Simulation summary

C₃H₁₂GaN (R3m, No. 160) by SevenNet-0+D3(BJ) (machine-learned potential) → atomic volume 9 Å³/atom; vs measured: volume = 9.78 Å³/atom (150 K, diffraction)
Cs₃K₂P₂Rb (P3m1, No. 156) by PBEsol+D3(BJ) (remark: doubtful: it includes the strain energy of another functional's geometry) → ΔEf -0.3 eV/atom
GeO₄V (I4₁md, No. 109) by PBEsol → atomic volume 10 Å³/atom
Ta3Rh5 (Cmmm) by r2SCAN → longest center-to-vertex distance in the Ta coordination polyhedron 3.034 angstrom